DFT results

Within r2SCANh, MnAl2Te4 (I-42m) is found to have a ΔEf of -0.64 eV per atom. Within DFT-PBE, Rb2MnVF6 (Fm-3m) is found to have a ΔEf of -2.59 eV per atom. Ba2SrMoO6 (I4/m) (no spin) was studied in DFT-PBE, where its ΔEf equals -2.62 eV per atom. LaYH4Cl2 (Pm) was studied in r2SCAN+rVV10, where its ΔEf equals -1.38 eV per atom. Within DFT (r2SCAN), Nd2ZnGa (P4/mmm) is found to have a ΔEf of -0.48 eV per atom. Nb5Ga13 (Cmmm) was studied in DFT-PBE, where its ΔEf equals -0.32 eV per atom. (PCl3)(PIBr2Cl2) (Cm) was studied in r2SCAN+D4, where its ΔEf equals -0.61 eV per atom. Within DFT (r2SCAN), BaCo2S4 (I4/m) is found to have a ΔEf of -0.94 eV per atom. Within r2SCAN+rVV10, Sr3SbBr3 (Pm-3m) is found to have a ΔEf of -2.02 eV per atom. Na3RhH6 (P21/c) was studied in DFT (r2SCAN), where its ΔEf equals -0.39 eV per atom. Within DFT-PBE, B11 TiAu (P4/nmm) is found to have a ΔEf of -0.45 eV per atom. Within r2SCAN+U, FeGe3O8 (Pmmm) is found to have a ΔEf of -1.73 eV per atom. SrPuF6 (Fm-3m) was studied in DFT (r2SCAN), where its ΔEf equals -3.93 eV per atom. Within DFT (r2SCAN), Mn2Fe6S11 (C2) is found to have a ΔEf of -0.61 eV per atom. LiCrO3F (P63mc) was studied in r2SCAN+rVV10, where its ΔEf equals -2.13 eV per atom. Within DFT (r2SCAN), Be2(BO3)Br (R-3c) is found to have a ΔEf of -2.50 eV per atom. Within DFT-PBE, CsI3 (Pnma) is found to have a ΔEf of -0.85 eV per atom. Measurements on it find a formation enthalpy of -361.9 kJ/mol (298.15 K, National Bureau of Standards evaluation of measurements). Within r2SCAN+rVV10, KNa2Cu3Te3 (P-6m2) is found to have a ΔEf of -0.61 eV per atom. Within DFT (r2SCAN), Au2PbP2 (Cmcm) is found to have a ΔEf of -0.18 eV per atom. Gd3Au4Cd (Im-3m) was studied in DFT (r2SCAN), where its ΔEf equals -0.68 eV per atom. Within DFT (r2SCAN), Cs2TlScF6 (P21/c) is found to have a ΔEf of -3.34 eV per atom. Ni(OH)4 (Aea2) was studied in r2SCAN+U+rVV10, where its ΔEf equals -0.87 eV per atom. Within DFT (r2SCAN), RhO(OH) (P212121) (no spin) is found to have a ΔEf of -1.02 eV per atom. Within DFT (r2SCAN), YCo4Ge2 (P42/mnm) is found to have a ΔEf of -0.30 eV per atom.